Computed values

r2SCAN meta-GGA gives Al7C3N3 (P6_3mc) (at T = 300 K) an a-axis phonon thermal conductivity κph of 48 W/mK, a lattice thermal conductivity along the b axis of 48 W/mK and a lattice part of the thermal conductivity along c of 27 W/mK.
r2SCAN meta-GGA gives AgCu2AsS4 (I-42m) (at T = 300 K) a lattice thermal conductivity of 1.2 W/mK, a lattice thermal conductivity κl in the absence of isotopic disorder of 1.2 W/mK, a lattice thermal conductivity κL for 100 nm grains of 0.91 W/mK, a lattice component of thermal diffusivity of 0.61 mm²/s, a volumetric heat capacity at constant volume of 1.96 MJ/(m³ K) and a heat-capacity-weighted mean anharmonic linewidth relative to frequency (%) of 4.3.
r2SCAN meta-GGA predicts that CaMn2P2 (P-3m1) (at 300 K) has a lattice thermal conductivity of 10 W/mK, a lattice thermal conductivity κl in the absence of isotopic disorder of 10 W/mK, a lattice thermal conductivity κL for 100 nm grains of 6.0 W/mK, a lattice component of thermal diffusivity of 5.3 mm²/s, a volumetric heat capacity at constant volume of 1.94 MJ/(m³ K) and a heat-capacity-weighted mean anharmonic linewidth relative to frequency (%) of 1.3.
r2SCAN+U gives HfVSi2O7 (C2) (at T = 600 K) an a-axis phonon thermal conductivity κph of 3.4 W/mK, a lattice thermal conductivity along the b axis of 3.6 W/mK and a lattice part of the thermal conductivity along c of 3.7 W/mK.
r2SCAN+U gives NiIn2GeO6 (R3) (at T = 300 K) an a-axis phonon thermal conductivity κph of 11 W/mK, a lattice thermal conductivity along the b axis of 11 W/mK and a lattice part of the thermal conductivity along c of 10 W/mK.
r2SCAN+rVV10 gives Ga2TeSeS (Cc) (at T = 600 K) an a-axis phonon thermal conductivity κph of 1.2 W/mK, a lattice thermal conductivity along the b axis of 0.90 W/mK and a lattice part of the thermal conductivity along c of 1.5 W/mK.
r2SCAN+rVV10 predicts that downeyite (selenium(IV) oxide) (at T = 300 K) has a lattice thermal conductivity of 2.4 W/mK, a lattice thermal conductivity κl in the absence of isotopic disorder of 2.5 W/mK, a lattice thermal conductivity κL for 100 nm grains of 2.1 W/mK, a lattice component of thermal diffusivity of 1.1 mm²/s, a volumetric heat capacity at constant volume of 2.16 MJ/(m³ K) and a heat-capacity-weighted mean anharmonic linewidth relative to frequency (%) of 3.1.
r2SCAN+U gives NiPt(BO3)2 (R-3) (at T = 300 K) an a-axis phonon thermal conductivity κph of 36 W/mK, a lattice thermal conductivity along the b axis of 36 W/mK and a lattice part of the thermal conductivity along c of 20 W/mK.
r2SCAN+U gives sarcopside ferrous orthophosphate (P2_1/c) (at T = 600 K) an a-axis phonon thermal conductivity κph of 2.5 W/mK, a lattice thermal conductivity along the b axis of 2.7 W/mK and a lattice part of the thermal conductivity along c of 2.2 W/mK.
r2SCAN+U predicts that perovskite neodymium orthochromite (at T = 600 K) has an a-axis phonon thermal conductivity κph of 3.9 W/mK, a lattice thermal conductivity along the b axis of 4.4 W/mK and a lattice part of the thermal conductivity along c of 4.6 W/mK.
r2SCAN+rVV10 predicts that Ba2ZnSbN (P2_1/m) (at T = 300 K) has an a-axis phonon thermal conductivity κph of 2.0 W/mK, a lattice thermal conductivity along the b axis of 3.0 W/mK and a lattice part of the thermal conductivity along c of 1.6 W/mK.
r2SCAN meta-GGA predicts that ZnGeAsP (Cc) (at 300 K) has an a-axis phonon thermal conductivity κph of 22 W/mK, a lattice thermal conductivity along the b axis of 21 W/mK and a lattice part of the thermal conductivity along c of 22 W/mK.
r2SCAN+U gives Zn2Mn(PO4)2 (P21/c) (at 300 K) a lattice thermal conductivity of 2.0 W/mK, a lattice thermal conductivity κl in the absence of isotopic disorder of 2.0 W/mK, a lattice thermal conductivity κL for 100 nm grains of 1.7 W/mK, a lattice component of thermal diffusivity of 0.89 mm²/s, a volumetric heat capacity at constant volume of 2.24 MJ/(m³ K) and a heat-capacity-weighted mean anharmonic linewidth relative to frequency (%) of 3.5.
In the lab, BaTiO3 (P4mm) shows a thermal conductivity of 4.2 W/(m K) (single crystal, in the basal plane, 295 K, scanning thermal microscopy) and a thermal conductivity of 2.6 W/(m K) (single crystal, along c, 295 K, frequency-domain thermoreflectance). r2SCAN meta-GGA predicts that rhombohedral barium titanium oxide (at T = 300 K) has an a-axis phonon thermal conductivity κph of 7.5 W/mK, a lattice thermal conductivity along the b axis of 7.5 W/mK and a lattice part of the thermal conductivity along c of 7.0 W/mK.
r2SCAN+rVV10 gives ThTe2I2 (C2/m) (at T = 600 K) an a-axis phonon thermal conductivity κph of 0.43 W/mK, a lattice thermal conductivity along the b axis of 0.60 W/mK and a lattice part of the thermal conductivity along c of 0.27 W/mK.
r2SCAN+rVV10 gives Al2Se3 (P3m1) (at 300 K) a lattice thermal conductivity of 7.6 W/mK, a lattice thermal conductivity κl in the absence of isotopic disorder of 7.9 W/mK, a lattice thermal conductivity κL for 100 nm grains of 5.2 W/mK, a lattice component of thermal diffusivity of 4.7 mm²/s, a volumetric heat capacity at constant volume of 1.64 MJ/(m³ K) and a heat-capacity-weighted mean anharmonic linewidth relative to frequency (%) of 1.8.